{"formula": "Pt3PdGeSi3", "sg": "Pm", "case": "-1.5% biaxial strain in the (100) plane, other dimensions held", "xc": "PBE", "calculated Eg [eV]": 0.00}
{"formula": "TiTaSi2", "sg": "Pmmm", "xc": "WC", "calculated Eg [eV]": 0.00}
{"formula": "CoAl2O4", "sg": "Fd-3m", "case": "-3.6% uniaxial strain along [110]", "lab value": "CoAl2O4 (Fd-3m): band gap 3.9 eV (powder, nanostructure, diffuse reflectance)", "xc": "LDA", "calculated Eg [eV]": 0.37}
{"formula": "SrCaCr2Bi4", "sg": "P4mm", "xc": "rSCAN", "remark": "not the ground state", "calculated Eg [eV]": 0.00}
{"formula": "TaVSe₅ (tantalum vanadium selenide)", "sg": "I4mm, #107", "case": "at 1.5 GPa", "xc": "PW91", "calculated Eg [eV]": 0.00}
{"formula": "wurtzite GaAs", "sg": "P63mc", "lab value": "GaAs (phase not stated): band gap 1.43 eV (low-temperature grown)", "xc": "PBE+D3(BJ)", "calculated Eg [eV]": 0.39}
{"formula": "wurtzite gallium nitride", "sg": "P6₃mc, #186", "case": "biaxially strained by +3% in the (112̄0) plane, cell otherwise fixed", "lab value": "unstrained GaN (P63mc): band gap 3.34 eV", "xc": "GW (G₀W₀@PBE)", "calculated Eg [eV]": 2.46}
{"formula": "HgZn2Pb", "sg": "F-43m", "xc": "LDA", "calculated Eg [eV]": 0.00}
{"formula": "antimony trisulfide", "sg": "R3̄m, #166", "lab value": "Sb2S3 (antimonite, Pnma): band gap 1.7 eV", "xc": "PBE+D3(BJ)", "calculated Eg [eV]": 0.19}
{"formula": "Os₂P₂NF", "sg": "Pc, #7", "xc": "HSE06@PBE", "calculated Eg [eV]": 1.09}
{"formula": "Cd₆SSe₅", "sg": "Cm, #8", "xc": "PBE0", "calculated Eg [eV]": 2.19}
{"formula": "Hf₇CN₆", "sg": "R3̄m, #166", "xc": "PBEsol", "calculated Eg [eV]": 0.00}
{"formula": "W₂Se₃Te", "case": "two-dimensional structure, biaxial strain ε∥ = -2%", "xc": "HSE06", "calculated Eg [eV]": 1.94}
{"formula": "CuAlF₄ (copper aluminum fluoride)", "sg": "Cmmm, #65", "xc": "r²SCAN+rVV10", "calculated Eg [eV]": 0.88}
{"formula": "MgBiVO₅ (magnesium bismuth vanadium oxide)", "sg": "P2₁/c, #14", "xc": "PBEsol", "calculated Eg [eV]": 3.04}
{"formula": "In2SeS", "sg": "P-6m2", "case": "+3% biaxial strain in the (0001) plane, other dimensions held", "xc": "HSE06", "calculated Eg [eV]": 0.88}
{"formula": "Mo₂SSe₂Te", "sg": "Pm, #6", "case": "under uniaxial strain of -3% in the [010] direction, other dimensions fixed", "xc": "HSE06@PBE", "calculated Eg [eV]": 1.12}
{"formula": "Mo₄S₅Te₃", "sg": "Pm, #6", "xc": "PBE+D3(BJ)", "calculated Eg [eV]": 0.20}
{"formula": "PtPdSi₂ (platinum palladium silicide)", "sg": "Pmn2₁, #31", "case": "keeping the PtNiSi₂ lattice", "xc": "WC", "calculated Eg [eV]": 0.00}
{"formula": "TiSiC₂", "sg": "P3m1, #156", "case": "biaxially strained by +1.5% in the (0001) plane, cell otherwise fixed", "xc": "HSE06", "calculated Eg [eV]": 1.79}
{"formula": "Sb2Te3", "sg": "R-3m", "case": "+3% biaxial strain in the (0001) plane", "lab value": "unstrained Sb2Te3 (layered quintuple-layer structure, R-3m): band gap 0.2 eV (scanning tunneling spectroscopy)", "xc": "r²SCAN+rVV10", "remark": "doubtful: so small a gap may close between the k-points", "calculated Eg [eV]": 0.06}
{"formula": "CaSrTiZrO₆", "sg": "F4̄3m, #216", "xc": "PBE", "calculated Eg [eV]": 2.45}
{"formula": "Mn3Ni2Si", "sg": "Fd-3m", "xc": "r²SCAN+rVV10", "calculated Eg [eV]": 0.00}
{"formula": "Cr₃WMo₂N₆ (chromium tungsten molybdenum nitride)", "sg": "Cm, #8", "case": "-2% strain applied along the [010] axis", "xc": "PBEsol", "calculated Eg [eV]": 0.00}
{"formula": "CdHg₂Te₃ (cadmium mercury telluride)", "sg": "C2, #5", "case": "+3% strain applied along the [100] axis", "xc": "HSE06@PBE", "calculated Eg [eV]": 1.26}
{"formula": "MgZnO₂ (magnesium zinc oxide)", "sg": "Pmc2₁, #26", "lab value": "MgZnO2 (alloy, P63mc): band gap 4.5 eV (film)", "xc": "RPBE", "calculated Eg [eV]": 2.10}
{"formula": "In₃Al₂As₂Sb₃", "sg": "Imm2, #44", "case": "biaxially strained by -2.25% in the (001) plane, cell otherwise fixed", "xc": "PW91", "calculated Eg [eV]": 0.20}
{"formula": "Al3P2As", "sg": "P3m1", "case": "-1.2% uniaxial strain along [0001]", "xc": "PBEsol", "calculated Eg [eV]": 1.29}
{"formula": "Ca₃GeS", "sg": "Pm3̄m, #221", "xc": "r2SCAN", "calculated Eg [eV]": 0.35}
{"formula": "Mg₂ZnO₃ (magnesium zinc oxide)", "sg": "P3̄m1, #164", "case": "+1% (0001) biaxial strain", "xc": "PBEsol", "calculated Eg [eV]": 2.97}
{"formula": "NiAs-type BaO", "sg": "P63/mmc", "case": "-0.8% uniaxial strain along [1-100]", "lab value": "unstrained BaO (rocksalt, Fm-3m): band gap 4.0 eV", "xc": "PBEsol", "calculated Eg [eV]": 2.43}
{"formula": "NaTlZn₂F₆ (sodium thallium zinc fluoride)", "sg": "Pmm2, #25", "case": "at 2.5 GPa", "xc": "WC", "calculated Eg [eV]": 3.76}